| Crystal | Space group | Functional | Remark | E_f [eV per atom] | measured |
|---|---|---|---|---|---|
| FeNi2Al3 | P4/mmm, no. 123 | LAK | doubtful: it includes the strain energy of another functional's geometry | -0.39 | - |
| Hf4GaS8 | F-43m, no. 216 | SevenNet-0 (machine-learned potential) | - | -1.39 | - |
| HfSnPtTe6 | Cm, no. 8 | DFT (PBEsol) | - | -0.39 | - |
| NiHf | P31m, no. 157 | HSE06 hybrid DFT | doubtful: it includes the strain energy of another functional's geometry | -0.38 | NiHf (Cmcm): formation enthalpy = -0.501 eV per atom (by direct synthesis calorimetry) |